DFT results

| crystal | symmetry | system | experiment | method | remark | result |
|---|---|---|---|---|---|---|
| orthorhombic BN (boron nitride) | #42 | free-standing 2D crystal, 1 ML | - | r2SCAN | doubtful: it includes the strain energy of another functional's geometry | E_form -1.4 eV atom⁻¹ |
| triclinic SnCSi22 | #1 | - | - | r2SCAN | doubtful | orientationally averaged effective hole mass (harmonic average) 0.249 m0 |
| orthorhombic Sn2SiGeO8 | #44 | - | - | PBEsol | doubtful: the cell and its end members may not have kept one structure | mixing energy relative to SnGeO4 and SnSiO4 in the I41md structure 2.364 meV atom⁻¹ |
| Hf3S4Se2 | - | sheet | - | PBE | - | a-axis lattice constant 3.688 Å; b 19.16 Å; thickness t measured between outermost atomic centres 3.069 Å |
| tetragonal Ge4Si | #119 | neutral Ge-site vacancy (site 2 of 5), simulation box of 50 atoms | - | GFN1-xTB (tight binding) | - | calculated ε(lowest unoccupied) − ε(highest occupied) 0.000 eV |
| (11-20) rhombohedral InBNSb surface | #160 | 3.6 Å slab | - | r2SCAN | - | ionization energy 4.9 eV |
| tetragonal Hf4TaC5 | #87 | neutral Ta-on-Hf antisite defect, pure-element reservoirs, 30-atom supercell | - | MS2 | doubtful: it includes the strain energy of another functional's geometry | formation energy E_f 0.8 eV |
| TaNiAl2 | I-4m2 | - | - | LDA | - | density of electronic states g(E) within roughly 0.2 eV on either side of the Fermi level 0.791 states/eV per atom; mean carrier speed at the Fermi energy 3.203 10⁵ m/s |
| tetragonal Au3CuIn2 | #99 | - | - | r²SCAN+D4 | doubtful: it includes the strain energy of another functional's geometry | E_form -0.1 eV atom⁻¹ |
| (010) monoclinic InGaAl2N4 surface | #8 | 4.9 Å slab | - | PBE0@PBE | - | calculated minimum direct band gap 2.827 eV |
| hexagonal NbWS4 | #187 | Br atom occupying a S lattice site (next to 3 W), 1 out of 16 | - | PBE+D3(BJ) | - | a-axis lattice constant 3.229 Å; c lattice constant 11.94 Å; average distance from the impurity site to the 3 nearest atoms 2.600 Å; ΔV/V (per-atom volumes) -0.329 % |
| (001) monoclinic CoNiGeSi surface | #4 | 9.2 Å slab | - | LDA | - | density of electronic states g(E) within roughly 0.2 eV on either side of the Fermi level 0.474 states/eV per atom |
| 2H-SiC | P63mc | neutral C vacancy, under +1.5% of biaxial strain in the (0001) plane, 36-atom cell, C-rich | - | PET-OMAD-S (machine-learned potential) | - | formation energy E_f 3.5 eV |
| theta-Al2O3 | C2/m | - | a = 11.86, c = 5.63 Å (powder, X-ray diffraction, on the paper's own axes) | PBEsol | - | a-axis lattice constant 11.81 Å; b 2.921 Å; c lattice constant 5.637 Å; conventional unit-cell parameter β 104.1 ° |
| monoclinic GeSi2N4 | #6 | neutral N-site vacancy (site 4 of 8), simulation box of 28 atoms | - | LDA | - | average outward displacement of the defect's nearest neighbors -0.071 Å; largest displacement magnitude among host-lattice atoms 0.152 Å |
| Sn2CGe | R3m | - | - | PET-OMat-S (machine-learned potential) | - | softest optical mode frequency at q = 0 (negative if unstable) 66.52 1/cm |
| (101) tetragonal MgTaNbO6 surface | #113 | 8.4 Å slab | - | HSE06 | - | CBM depth below vacuum 4.6 eV |
| orthorhombic Pd2PbGe | #31 | - | - | PET-OMAD-S (machine-learned potential) | - | mean atomic volume 18 Å³/atom |
| orthorhombic B3P2N | #36 | - | - | r²SCAN+D4 | - | mean atomic volume 9 Å³/atom |
| (0001) alpha-quartz silicon(IV) oxide surface | - | 16.3 Å slab | SiO2 (amorphous): ionisation energy 9.4 eV | LDA | - | ionization energy 8.6 eV |
| trigonal Ba2TiNbS6 | #164 | - | - | PBEsol | doubtful: the average over energy may be far from the value at the Fermi level itself, and can even change the other way | density of electronic states g(E) within roughly 0.4 eV on either side of the Fermi level 0.146 states/eV per atom |
| (11-20) rhombohedral MgCdTe2 surface | #160 | 9.3 Å slab | - | PBE | - | average distance from each atom to its closest neighbor 2.780 Å; film thickness measured between the outermost atomic centers 7.470 Å; separation of the closest pair of atoms 2.759 Å |
| orthorhombic TiSiO4 (titanium orthosilicate) | #65 | - | - | PBEsol+U | - | calculated minimum direct band gap 1.530 eV |
| (110) tetragonal MnAuZn2 surface | #123 | 7.8 Å slab | - | LDA | - | magnetic moment 0.8 μB per atom |
| NbSiC2 | P63mc | Al substituting for Si, 1 in 8 | - | PBE | doubtful: it includes the strain energy of another functional's geometry | substitution energy E_sub -0.2 eV |
| (11-20) trigonal CdZnSSe surface | #156 | 8.0 Å slab | - | PBEsol | - | ionization energy 5.9 eV |
| orthorhombic TiMoSi4 | #22 | W atom occupying a Mo lattice site, 1 out of 6 | - | rev-vdW-DF2 | doubtful: it includes the strain energy of another functional's geometry | substitution energy E_sub 0.5 eV |
| monoclinic RuIr | #12 | - | - | PET-MAD-S 1.6 (machine-learned potential) | - | mean atomic volume 14 Å³/atom |
| ThCr2Si2-type SrCo2P2 | I4/mmm | (101) surface, 10.6 Å film | - | SevenNet-0 (machine-learned potential) | - | surface energy 0.8 J m-2 |
| tetragonal MnFePd3Ni3 | #115 | neutral Mn-site vacancy, pure-element reservoirs, 32-atom supercell | - | PBEsol | - | formation energy E_f 1.8 eV |
| Pb3CdSn2Te3Se3 | Amm2 | - | - | WC | - | density of electronic states g(E) within roughly 0.4 eV on either side of the Fermi level 0.110 states/eV per atom |
| rhombohedral Al8P4SbAs3 | #160 | - | - | PBE | doubtful: it includes the strain energy of another functional's geometry | mixing energy relative to Al2PAs and Al2PSb in the R3m structure 8.516 meV atom⁻¹ |